Crystal; Space group; Functional; Remark; Calculated band gap [eV]; experiment
HfGeTe4; Cmc21; PBE; -; 0.5; band gap = 0.6 eV (UV-vis-NIR absorption)
PtYAs; F-43m; r2SCAN; -; 0.0; -
Cd2B2O5; P-1; HSE06; -; 4.3; -
LiAlSiO4; R3; r2SCAN; -; 5.2; -
TiCrO3F; Cc; PBE; -; 1.1; -
CdSiAs2; C222; r2SCAN; -; 0.7; CdSiAs2 (I-42d): band gap = 1.55 eV
InNaK2Br4; P4/mmm; r2SCAN; -; 2.0; -
BiLi2Cs; Fm-3m; HSE06; -; 1.1; -
PdRb2Se2; Immm; HSE06; -; 1.8; -
FeCuSe2; R3m; HSE06; -; 0.4; -
HgRb2Cl4; I4/mmm; r2SCAN+rVV10; -; 1.8; -
AuLaSrO4; I4mm; HSE06; -; 0.0; -
BaSr2F6; P-62m; PBE0; -; 9.4; -
TiLaO2N; I212121; HSE06; -; 2.3; -
Zn2P2Se6; R-3; r2SCAN; -; 1.7; -
EuHF3; P4/nmm; r2SCAN; -; 0.4; -
TiCaF5; C2/c; PBE; -; 0.4; -
LiPrPtSn; Cmc21; HSE06; 4f levels left out; 0.0; -
PaSe2Cl; P21/m; r2SCAN; -; 0.5; -
In4Lu; Cmmm; r2SCAN; -; 0.0; -
ZrCuKSe3; Cmcm; HSE06; -; 1.0; band gap = 0.9 eV (powder, diffuse reflectance)
VAg4O4Cl; I-4; r2SCAN+rVV10; -; 1.5; -
EuBaLi2F6; Fm-3m; r2SCAN; -; 1.6; -
Pb2BaF6; P4mm; HSE06; -; 4.9; -